Computed values

According to r2SCAN meta-GGA, a neutral Ir-on-Ga antisite (IrGa) (11-fold site) in rhombohedral Ir2CoGa4 (R-3m, rhombohedral) (28-atom supercell, referenced to the pure elements) has a formation energy E_f of 1.47 eV. At the HSEsol level, the (100) surface of orthorhombic Zr3Ni (Cmcm, orthorhombic) (8.0 Å thick layer) shows a calculated energy gap of 0.00 eV. At the PBEsol+D3(BJ) level, CePdIn4 (Cmcm) shows a N(E) within ~0.4 eV of EF of 1.639 states/eV per atom and a largest local magnetic moment (spin contribution) of 0.776 μ_B. At the PET-OMAD-S (machine-learned potential) level, monoclinic Ta3Mo3C4N2 (P2, monoclinic) shows a compression modulus of 319 GPa. At the r2SCAN meta-GGA level, the (11-20) surface of trigonal Hf2Ta2CN3 (P-3m1, trigonal) (6.1 Å thick layer) shows a N(E) within ~0.2 eV of EF of 0.343 states/eV per atom. According to rev-vdW-DF2, the (0001) surface of IrCo2Al4 (R-3m) (6.5 Å film) has a N(E) within ~0.2 eV of EF of 0.621 states/eV per atom. According to DFT (PBEsol), the (100) surface of orthorhombic AgInSe2 (14.6 Å thick layer) has an E_vac − E_VBM of 5.57 eV. According to r2SCAN meta-GGA, In substituting for Ga in AgCuGa (P-6m2) (1 in 12) (remark: doubtful) has a N(E) within ~0.4 eV of EF of 0.276 states/eV per atom. According to r2SCAN meta-GGA, N on the As site (NAs) (site 1 of 2) in monoclinic Al8P3As2Sb3 (Cm, monoclinic) (1 out of 4) has a ΔE_sub of 0.70 eV. According to r2SCAN meta-GGA, monoclinic Pt3Si (C2/m, monoclinic) has a unit cell dimension a of 7.686 Å, a b lattice parameter of 7.860 Å and a c-axis lattice parameter of 5.388 Å. Experiment gives it a = 7.724, b = 7.767, c = 5.39 Å (on the paper's own axes). According to r2SCAN meta-GGA, the (100) surface of tetragonal Mg2Cd3Se2Te3 (I-4m2, tetragonal) (4.5 Å thick layer) has a calculated Eg^dir of 2.303 eV. According to DFT (PBEsol), the (001) surface of A15 Cr (6.2 Å thick layer) has a surface formation energy of 3.78 J/m². Experiment gives Cr (bcc, Im-3m) a mean surface energy of 2.32 J/m² (best value, extrapolated to 0 K). At the rev-vdW-DF2 level, trigonal Cd6Zn6S9Te2Se (P31m, trigonal) shows a harmonic average of the effective mass of holes over crystal directions of 0.264 m0. According to r2SCAN meta-GGA, orthorhombic CaPdAs2 (Cmcm, orthorhombic) has a unit cell dimension a of 4.263 Å, a b lattice parameter of 16.69 Å, a c-axis lattice parameter of 4.684 Å, a volumetric mass density of 5.907 g/cm^3, an average nearest-neighbor distance of 2.640 Å and a minimum atomic pair distance r_min of 2.466 Å. According to rVV10, a neutral Se interstitial in HfTaTi2Se8 (Cm) (36-atom cell, from the pure elements) has a formation energy E_f of 2.15 eV. According to HSE06 hybrid DFT, monoclinic Li6LaCeBi4 (C2/m, monoclinic) has a largest local magnetic moment (spin contribution) of 1.013 μ_B. At the HSE12s level, the (0001) surface of hexagonal Ag3Zn3In (P63/m, hexagonal) (4.6 Å thick layer) (remark: doubtful) shows a N(E) within ~0.2 eV of EF of 0.480 states/eV per atom. According to r²SCAN+SOC, the (100) surface of Au2SnBi (Pmmn) (8.8 Å film) has a work function φ of 4.39 eV. According to DFT (PBEsol), a (0001) thin film of MoRu2 (roughly 13 Å in thickness, outermost Ru sites occupied by Fe) has a work function φ of 4.50 eV. According to r2SCAN meta-GGA, rhombohedral Li3TaSSe3 (R3m, rhombohedral) has a calculated largest energy gap near the Fermi level of 3.046 eV and a calculated gap between the highest occupied and lowest unoccupied levels of 3.046 eV. According to HSE06 hybrid DFT, triclinic HgCd2SSe2 (P1, triclinic) has a calculated energy gap of 1.04 eV. At the r2SCAN meta-GGA level, Au on the Ni site (AuNi) (next to 3 Fe and 9 Ni) in rhombohedral FeNi4 (R-3m, rhombohedral) (1 out of 28) shows a ΔE_sub of 0.66 eV. According to vdW-DF2, Pt3Al2 (P63/mmc) has a N(E) within ~0.4 eV of EF of 0.217 states/eV per atom. At the HSE06 hybrid DFT level, a neutral Sb interstitial (Sb(i)) in hexagonal ScSb (P63/mmc, hexagonal) (supercell of 32 atoms) shows a N(E) within ~0.4 eV of EF of 0.214 states/eV per atom.